Calculated properties

Compound, Symmetry, System, observed, Theory, Remark, Result
Ga2In5P5As2, R3m, P = 2 GPa, -, DFT-r2SCAN, -, average volume per atom 24.2 A^3/atom
Sr4AsP11, P1, -, -, DFT-r2SCAN, doubtful, effective mass of electrons 1.37 m_0
Pb4S3Se, P4/mmm, -, -, DFT-PBEsol, -, bulk modulus K 58 GPa
1T-niobium ditelluride, -, -, NbTe2 (C2/m): volume 26.20 Å³/atom (diffraction), HSE06+D3(BJ), -, average volume per atom 23.9 A^3/atom
GaAlTeS, P3m1, -, -, rev-vdW-DF2, -, ΔH_f -0.61 eV atom⁻¹
Zn2Ca, Fd-3m, -, -, DFT-PBEsol, -, average volume per atom 19.1 A^3/atom
NiTiGe, P-62m, cell parameters taken from TiPdGe, -, DFT (LDA), -, DOS within ~0.2 eV of E_F 0.702 states/eV per atom
TlKSeS, Ima2, -, -, DFT-PBEsol, doubtful, one-third of the trace of the high-frequency dielectric tensor 6.964; zero-frequency electronic refractive index (directional average) 2.639
BiBa4TeSBr, I-4m2, -, -, rev-vdW-DF2, -, hole eff. mass (directional harmonic avg.) 0.304 m_0
WCo2Ni, P4/mmm, -, -, DFT-r2SCAN, -, lowest optical phonon frequency at Γ (imaginary shown as negative) 136.7 cm⁻¹
molybdenum diselenide (MoSe2), Pa-3, -, "MoSe2 (2H, P63/mmc): density 6.9 g/cm³", DFT-PBEsol, -, crystal density 7.115 g/cm^3; average nearest-neighbour interatomic distance 2.556 Å; a 6.189 Å; avg. distance from Mo to its 6 NNs 2.556 Å
IrW, P4/nmm, -, -, DFT-HSE06, -, calculated energy band gap 0.00 eV
Ru3Ti, Pm-3m, -, -, TM, -, DOS within ~0.2 eV of E_F 1.167 states/eV per atom; average Fermi velocity 4.322 10⁵ m/s
MgCdSe2, Cm, at 1 GPa, -, DFT-HSE06, -, average volume per atom 27.1 A^3/atom
ScAlN2, P3m1, -, -, TASK, -, calculated smallest direct gap 4.066 eV
MoAu6Zn, P4/mmm, -, -, DFT-HSE06, -, net magnetic moment μ 0.49 μ_B/atom